DFT results

When zinc vanadium oxide (ZnV$_2$O$_4$) (I4$_1$/amd) is calculated with r2SCAN meta-GGA (remark: doubtful: it includes the strain energy of another functional's geometry), the formation enthalpy is -2.4 eV atom⁻¹.

We ran r2SCAN meta-GGA on molybdenum boride (MoB$_2$) (P6$_3$/mmc) and found that its cell volume per atom is 9 Å³/atom. In the lab, MoB2 (P6/mmm) shows a volume of 8.14 Å³/atom (diffraction).

When monoclinic HfO2 (P21/c) is calculated with DFT (PBEsol), the cell volume per atom is 11 Å³/atom. Experiment gives HfO2 (P21/c) a volume of 11.53 Å³/atom (diffraction).

We ran r2SCAN meta-GGA on ordered Ta$_{0.25}$Nb$_{0.75}$O$_2$ (C2/m) (under 5 GPa pressure) and found that its near-Fermi-level density of states (DOS, window half-width ≈ 0.4 eV) is 0.409 states/eV per atom.

When GeBi$_2$Ga$_2$Te$_7$ (P$\bar{3}$m1) (cell parameters taken from GeBi$_2$Sb$_2$Te$_7$) is calculated with DFT-LDA, the near-Fermi-level density of states (DOS, window half-width ≈ 0.4 eV) is 0.325 states/eV per atom.

When titanium vanadium nitride (Ti$_3$V$_2$N$_5$) (R$\bar{3}$m) is calculated with r2SCAN meta-GGA, the formation enthalpy is -1.7 eV atom⁻¹.

When Nb$_5$TaAs$_3$P$_3$ (Cm) (under +3.6% shear between [010] and [001]) is calculated with r2SCAN meta-GGA, the near-Fermi-level density of states (DOS, window half-width ≈ 0.4 eV) is 0.244 states/eV per atom, the strain energy E$_s$ is 12.07 meV/atom and the shearing stress (τ) is 6.425 GPa.

We ran DFT (PBE) on tetragonal GeO$_2$ ((001) biaxial strain, ε = -1%) and found that its strain energy E$_s$ is 2.200 meV/atom and its avg. in-plane stress (+ = tension) is -3.286 GPa.

We ran DFT-LDA on scandium indium nitride (Sc$_2$InN$_3$) (P$\bar{3}$m1) and found that its theoretical direct gap E$_g$,dir is 2.044 eV.

We ran DFT (PBE) on magnesium zinc oxide (MgZn$_2$O$_3$) (Cm) (+0.8% strain applied along the [100] axis) and found that its cell volume per atom is 12 Å³/atom.

When ZrCl3 (P63/mcm) (-1.2% biaxial strain in the (10-10) plane) is calculated with PBE+D3(BJ), the cell volume per atom is 25 Å³/atom. As measured, unstrained ZrCl3 (C2/m) has a volume of 40.84 Å³/atom (diffraction).

We ran HSE06 hybrid DFT on low cristobalite (SiO$_2$) (under +4.5% shear between [001] and [100]) and found that its theoretical E$_{gap}$ is 7.5 eV. Experiment gives unstrained SiO2 (quartz, P3121) a band gap of 9.0 eV (approximate).

We ran MACE-MPA-0 (machine-learned potential) on Pb$_3$SeTe$_2$ (P$\bar{6}$m2) and found that its G$_{VRH}$ is 14.72 GPa, its Young's modulus (Voigt–Reuss–Hill average) is 39.13 GPa, its single-crystal elastic constant C11 is 50.73 GPa, its single-crystal elastic constant C12 is 28.53 GPa, its single-crystal elastic constant C13 is 29.00 GPa and its single-crystal elastic constant C33 is 72.94 GPa.

We ran DFT (PBEsol) on strontium silver chromium oxide (Sr$_2$AgCrO$_4$) (P4/mmm) (remark: not the ground state) and found that its formation enthalpy is -1.9 eV atom⁻¹.

When lanthanum ruthenium aluminum oxide (La$_2$RuAlO$_6$) (P4/mmm) is calculated with LAK (remark: doubtful), the maximum local spin moment is 0.757 μ_B.

When AuCu$_2$Co intermetallic (F$\bar{4}$3m) is calculated with r2SCAN+rVV10 (remark: doubtful: it includes the strain energy of another functional's geometry), the formation enthalpy is 0.1 eV atom⁻¹.

When Mo3O (P-31c) is calculated with DFT (PBE), the near-Fermi-level density of states (DOS, window half-width ≈ 0.4 eV) is 0.806 states/eV per atom.

We ran PET-OMat-S (machine-learned potential) on Al$_4$In$_3$P$_3$As$_4$ (R3m) and found that its min. optical phonon freq. at Γ (imag. as negative) is 31.78 cm⁻¹.

When ordered Mg$_{0.2}$Zn$_{0.8}$O (P6$_3$mc) is calculated with rigid-ion Morse (force field) (remark: without LO-TO splitting), the top zone-centre optical mode is 695 cm⁻¹.

We ran DFT (PBE) on Ba2TiNbO6 (Fm-3m) (remark: without LO-TO splitting) and found that its top zone-centre optical mode is 680 cm⁻¹.

When magnesium lanthanum tungsten oxide (MgLa$_2$WO$_6$) (R$\bar{3}$) ((11$\bar{2}$0) biaxial strain, ε = +2.4%) is calculated with r2SCAN meta-GGA, the unit-cell edge length c is 13.18 Å, the crystal density is 7.562 g/cm^3, the mean NN distance is 2.106 Å, the smallest first-neighbour distance of magnesium is 2.066 Å, the longest Mg bond length in the first coordination shell is 2.107 Å and the out-of-plane strain normal to (11$\bar{2}$0) is -2.127 %.

When tantalum silicide (TaSi$_2$) (I4/mmm) is calculated with DFT (PBE), the cell volume per atom is 15 Å³/atom. In the lab, TaSi2 (P6422) shows a volume of 14.47 Å³/atom (diffraction).

When potassium zinc telluride (K$_6$ZnTe$_4$) (P6$_3$mc) ((0001) biaxial strain, ε = -2%) is calculated with DFT (PBE), the theoretical E$_{gap}$ is 1.7 eV.

When ordered Sc$_{0.4}$In$_{0.2}$Al$_{0.4}$N (Immm) is calculated with SevenNet-l3i5 (machine-learned potential), the cell volume per atom is 11 Å³/atom.

When W2Ta2Se7Te (Pm) is calculated with optB88-vdW, the formation enthalpy is -0.6 eV atom⁻¹.

When ordered Sn$_{0.5}$Si$_2$Ge$_{1.5}$C (Cm) is calculated with PBE+D3, the near-Fermi-level density of states (DOS, window half-width ≈ 0.2 eV) is 0.055 states/eV per atom.

We ran DFT-LDA on Ga3Li (Pm-3m) (-0.8% biaxial strain in the (111) plane) and found that its min. optical phonon freq. at Γ (imag. as negative) is 94.87 cm⁻¹.

When ordered Ba$_{0.5}$Sr$_{0.5}$TiO$_3$ (Amm2) is calculated with DFT (PBE) (remark: doubtful), the hole eff. mass (directional harmonic avg.) is 1.188 m₀.

We ran SevenNet-0 (machine-learned potential) on ScInAl2O6 (R3) (-4.5% uniaxial strain along [0001]) and found that its strain energy E$_s$ is 12.75 meV/atom and its uniaxial tensile stress (negative in compression) is -8.777 GPa.

We ran DFT-LDA on Cu1 Mg1 O2 (P4mm) and found that its near-Fermi-level density of states (DOS, window half-width ≈ 0.2 eV) is 0.178 states/eV per atom and its avg. Fermi velocity v$_F$ is 6.433 10⁵ m/s.

When a freestanding sheet of Ga$_2$Bi$_2$As$_3$Br$_3$ (cell parameters taken from Bi$_2$In$_2$As$_3$Br$_3$) is calculated with DFT-LDA (remark: doubtful), the electron affinity χ is 5.2 eV.

When a freestanding sheet of gallium nitride (GaN) is calculated with DFT (PBE), the min. optical phonon freq. at Γ (imag. as negative) is 284.2 cm⁻¹.